Compound  Space group  Case  Theory  Cell volume per atom [A^3/atom]  experiment
α-Ti  P63/mmc  -  SevenNet-l3i5 (machine-learned potential)  17.4  volume 17.66 Å³/atom (diffraction)
LiAg2Ge  Fm-3m  -  DFT (PBEsol)  15.6  volume 15.82 Å³/atom (diffraction)
Mg2SiSe4  Fd-3m  -  PET-OMAD-S+D3(BJ) (machine-learned potential)  21.2  -
cassiterite (SnO2)  -  -  PET-OMAD-S (machine-learned potential)  12.2  volume 11.97 Å³/atom (diffraction)
ordered Cd0.5Hg0.5Se  P3m1  -  DFT (PBEsol)  28.7  -
HfC2  P6/mmm  -  DFT (r2SCAN)  9.6  -
TiSiC2  P-4m2  under biaxial strain of -1% in the (110) plane  PET-OMat-S (machine-learned potential)  11.9  -
BaZn  Pm-3m  -  BLYP  33.6  -
antifluorite Li2Te  Fm-3m  at 4.5 GPa  DFT (PBEsol)  19.7  Li2Te (Fm-3m) at ambient pressure: volume 22.93 Å³/atom (diffraction)
ZrTi2N3  I4/mmm  -  DFT (PBEsol)  10.3  -
CaMg2Sb2  P-3m1  at 3 GPa  DFT (PBEsol)  26.2  CaMg2Sb2 (P-3m1) at ambient pressure: volume 28.51 Å³/atom (diffraction)
Ag  Fm-3m  -  DFT (PBE)  17.8  volume 17.06 Å³/atom (diffraction)